First-principles data

crystal	space group	method	atomic volume [A^3/atom]	experiment
strontium molybdate	Cmcm	HSE06	17	SrMoO4 (I41/a): volume 14.71 Å³/atom (diffraction)